Computed values

Zr2N2Se [P-3m1] | DFT (r2SCAN) | density 6.255 g/cm³ | mean distance to the nearest neighbour 2.306 Å | lattice constant a 3.651 Å | lattice constant c 6.657 Å | mean distance from the Zr site to its 4 nearest neighbours 2.157 Å
Mg2NiGa3 [Pmm2] | DFT (r2SCAN) | density 5.292 g/cm³ | mean distance to the nearest neighbour 2.526 Å | lattice constant a 3.170 Å | lattice constant b 4.205 Å | lattice constant c 7.451 Å | mean distance from the Ni site to its 11 nearest neighbours 2.764 Å
NbZnIn2 [P4/mmm] | DFT (r2SCAN) | density 8.579 g/cm³ | mean distance to the nearest neighbour 2.974 Å | lattice constant a 4.246 Å | lattice constant c 4.166 Å | mean distance from the Zn site to its 12 nearest neighbours 2.983 Å
NaBeSb [P-6m2] | hybrid DFT (HSE06) | density 3.591 g/cm³ | mean distance to the nearest neighbour 2.718 Å | lattice constant a 4.126 Å | lattice constant c 4.822 Å | mean distance from the Sb site to its 3 nearest neighbours 2.382 Å; vs experimental value: NaBeSb (Ni2In type, P63/mmc): density = 3.71 g/cm³ (directly measured density)
AlZnSn [P63mc] | DFT-PBEsol | density 5.616 g/cm³ | mean distance to the nearest neighbour 2.674 Å | lattice constant a 4.311 Å | lattice constant c 7.756 Å | mean distance from the Al site to its 14 nearest neighbours 3.306 Å
BaPbZr2O6 [Imm2] | DFT (r2SCAN) | density 6.996 g/cm³ | lattice constant a 5.921 Å | lattice constant b 8.337 Å | lattice constant c 5.991 Å | mean distance from Zr to its 6 nearest neighbours 2.109 Å
MoSi2 [P4/mmm] | DFT (r2SCAN) | density 5.328 g/cm³ | mean distance to the nearest neighbour 2.426 Å | lattice constant a 3.021 Å | lattice constant c 5.194 Å | mean distance from the Mo site to its 8 nearest neighbours 2.564 Å; vs experimental value: MoSi2 (tetragonal C11, I4/mmm): density = 6.3 g/cm³ (directly measured)
IrSiGe [Pmn21] | DFT (r2SCAN) | density 9.919 g/cm³ | mean distance to the nearest neighbour 2.414 Å | lattice constant a 2.859 Å | lattice constant b 5.795 Å | lattice constant c 5.919 Å | mean distance from the Ir site to its 8 nearest neighbours 2.566 Å
HfTiNi6 [P-6m2] | DFT (r2SCAN) | density 9.999 g/cm³ | mean distance to the nearest neighbour 2.486 Å | lattice constant a 5.148 Å | lattice constant c 4.187 Å | mean distance from the Ti site to its 12 nearest neighbours 2.585 Å
Sc3In3SnGe2Al3 [P-1] | DFT (r2SCAN) | density 5.716 g/cm³ | mean distance to the nearest neighbour 2.882 Å | lattice constant a 5.867 Å | lattice constant b 6.229 Å | lattice constant c 7.460 Å | mean distance from Sn to its 12 nearest neighbours 3.074 Å
CoNiCuAl3 [Amm2] | DFT (r2SCAN) | density 5.896 g/cm³ | mean distance to the nearest neighbour 2.399 Å | lattice constant a 3.882 Å | lattice constant b 3.961 Å | lattice constant c 9.602 Å | mean distance from the Co site to its 13 nearest neighbours 2.618 Å
Hf6Nb2CrIn3 [Cmmm] | DFT (r2SCAN) | density 11.28 g/cm³ | mean distance to the nearest neighbour 2.901 Å | lattice constant a 4.904 Å | lattice constant b 14.69 Å | lattice constant c 6.756 Å | mean distance from Cr to its 8 nearest neighbours 2.852 Å
NbW [Fd-3m], -3% axial strain in the [001] direction | DFT (r2SCAN) | density 13.88 g/cm³ | mean distance to the nearest neighbour 2.782 Å | shortest distance from W to its first shell of neighbours 2.782 Å | longest distance from W to its first shell of neighbours 2.782 Å | mean transverse strain 0.955 %
CaMg2Sb2 [P-3m1] | DFT (r2SCAN) | density 3.867 g/cm³ | mean distance to the nearest neighbour 2.934 Å | lattice constant a 4.663 Å | lattice constant c 7.577 Å | mean distance from the Sb site to its 7 nearest neighbours 3.041 Å; vs experimental value: density = 3.95 g/cm³ (Al2CaSi2 type, direct density measurement), a = 4.66, c = 7.58 Å (CaAl2Si2 type, trigonal, literature diffraction)
PbGe13 [I-4m2] | DFT (r2SCAN) | density 5.687 g/cm³ | mean distance to the nearest neighbour 2.485 Å | lattice constant a 4.072 Å | lattice constant c 40.55 Å | mean distance from the Pb site to its 4 nearest neighbours 2.662 Å
Tl2PtBr5Cl [I4mm] | DFT (r2SCAN) | density 6.380 g/cm³ | mean distance to the nearest neighbour 2.699 Å | lattice constant a 7.287 Å | lattice constant c 10.18 Å | mean distance from Cl to its nearest neighbour 2.348 Å | mean distance from Br to its nearest neighbour 2.476 Å
NbRu2Ge [Fm-3m] | DFT (r2SCAN) | density 10.43 g/cm³ | mean distance to the nearest neighbour 2.669 Å | lattice constant a 6.164 Å | mean distance from the Nb site to its 8 nearest neighbours 2.669 Å
SrCaBi2O6 [R3] | DFT (r2SCAN) | density 6.986 g/cm³ | mean distance to the nearest neighbour 2.185 Å | lattice constant a 6.027 Å | lattice constant c 14.54 Å | mean distance from Ca to its 6 nearest neighbours 2.322 Å | mean distance from Sr to its 6 nearest neighbours 2.616 Å
Ba2Pb3SnS6 [C2] | hybrid DFT (HSE06) | density 5.811 g/cm³ | mean distance to the nearest neighbour 2.874 Å | lattice constant a 7.563 Å | lattice constant b 12.91 Å | lattice constant c 7.467 Å | β of the conventional cell 108.8 °
Mg3CdSe4 [P-4m2] | hybrid DFT (HSE06) | density 3.852 g/cm³ | mean distance to the nearest neighbour 2.589 Å | lattice constant a 4.250 Å | lattice constant c 11.96 Å | mean distance from the Se site to its 4 nearest neighbours 2.599 Å
Be2HgZnSe4 [P3m1] | hybrid DFT (HSE06) | density 5.823 g/cm³ | mean distance to the nearest neighbour 2.334 Å | lattice constant a 3.881 Å | lattice constant c 13.12 Å | mean distance from the Se site to its 4 nearest neighbours 2.415 Å
Fe3Co2Pd [P2/m] | DFT-PBEsol | density 9.201 g/cm³ | mean distance to the nearest neighbour 2.452 Å | mean distance from Pd to its 14 nearest neighbours 2.677 Å
CrNi2 [P63/mmc] | DFT-PBEsol | density 8.839 g/cm³ | mean distance to the nearest neighbour 2.445 Å | lattice constant a 2.468 Å | lattice constant c 12.06 Å | mean distance from the Ni site to its 12 nearest neighbours 2.471 Å
Hg2Mg3ZnS6 [Cm] | hybrid DFT (HSE06) | density 4.349 g/cm³ | mean distance to the nearest neighbour 2.439 Å | lattice constant a 19.80 Å | lattice constant b 4.049 Å | lattice constant c 7.022 Å | β of the conventional cell 96.80 °